First-principles data

| crystal | symmetry | case | experiment | functional | remark | result |
|---|---|---|---|---|---|---|
| Mn2FeBe3 | R-3m | - | - | DFT (PBE) | - | calculated density 5.61 g/cc; decomposition energy (negative if stable) 56 meV atom⁻¹; cohesive energy per atom 4.13 eV atom⁻¹; electronic DOS g(EF) 0.67 per eV per atom |
| orthorhombic Cu4U3Ge4 | Immm, #71 | - | net moment = 0.464 μB/atom (along a, on a single crystal) | DFT (r2SCAN) | - | largest site-resolved magnetic moment 2.44 μB; μ0M 0.00 T; abs(P(EF)) 0.0 %; min(E_non-FM) − EFM -36 meV per magnetic atom |
| trigonal UMg2N2 | P-3m1, #164 | - | - | DFT (r2SCAN) | the magnetic order is undecided | largest site-resolved magnetic moment 1.81 μB; μ0M 0.00 T; abs(P(EF)) 0.0 %; min(E_non-FM) − EFM -3 meV per magnetic atom |
| rhombohedral PmHO | R-3m, #166 | - | - | DFT (r2SCAN) | 4f moments left out | net magnetization 0.00 μB/atom |
| cubic Ti2LaBaO6 | Fm-3m, #225 | - | - | r²SCAN+U | - | bulk modulus K 188 GPa |
| triclinic ULi4Rb2O6 | P1, #1 | spin-unpolarized | - | DFT (r2SCAN) | - | computed VBM–CBM gap 2.59 eV |
| rhombohedral Mn4OSe3 | R3m, #160 | - | - | hybrid DFT (HSE06) | - | computed VBM–CBM gap 2.15 eV |
| hexagonal ZnLiP | P63mc, #186 | - | ZnLiP (F-43m): band gap = 2.04 eV (direct) | hybrid DFT (HSE06) | - | computed VBM–CBM gap 1.99 eV |
| orthorhombic Co2K2O5 | Fdd2, #43 | - | - | r²SCAN+U | - | net magnetization 0.00 μB/atom |
| LuCrB4 | Cmmm | - | - | DFT (PBEsol) | - | volume 9.2 A^3/atom |
| rhombohedral AlNiCo3Si3 | R3, #146 | - | - | DFT (r2SCAN) | - | calculated density 6.61 g/cc; decomposition energy (negative if stable) 26 meV atom⁻¹; cohesive energy per atom 5.06 eV atom⁻¹; electronic DOS g(EF) 0.12 per eV per atom |
| K2MgNiF6 | P4/mmm | - | - | r²SCAN+U | - | net magnetization 0.00 μB/atom |
| tetragonal PdNi | I41/amd, #141 | - | - | DFT (PBE) | - | formation energy from the elements 0.04 eV atom⁻¹ |
| monoclinic Bi3Tm2Tl5Te10 | C2/m, #12 | - | - | a fit to the RPA's screening (on r²SCAN's bands) | - | screening wave vector 1.14 Å⁻¹ |
| orthorhombic AlAgCs2C6 | Imm2, #44 | - | - | a learned potential, harmonic, on a structure that the potential relaxed and DFT didn't | - | lowest zone-center optical phonon frequency (MLIP, imaginary shown as negative) 39 cm-1; ML-potential frequency of the top Gamma-point phonon excluding the LO shift 2020 cm-1; minimum phonon frequency over cell-doubling q-points with a machine-learned interatomic potential (negative values denote imaginary frequencies) 10 cm-1; most negative phonon frequency (MLIP, 0 if no imaginary modes) 0 cm-1; upper limit of the phonon spectrum predicted by an ML potential 2022 cm-1; mean phonon frequency ⟨ω⟩ (MLIP) 423 cm-1 |
| orthorhombic ZnCdNI | Pnma, #62 | - | - | DFT (r2SCAN) | - | formation energy from the elements -0.24 eV atom⁻¹ |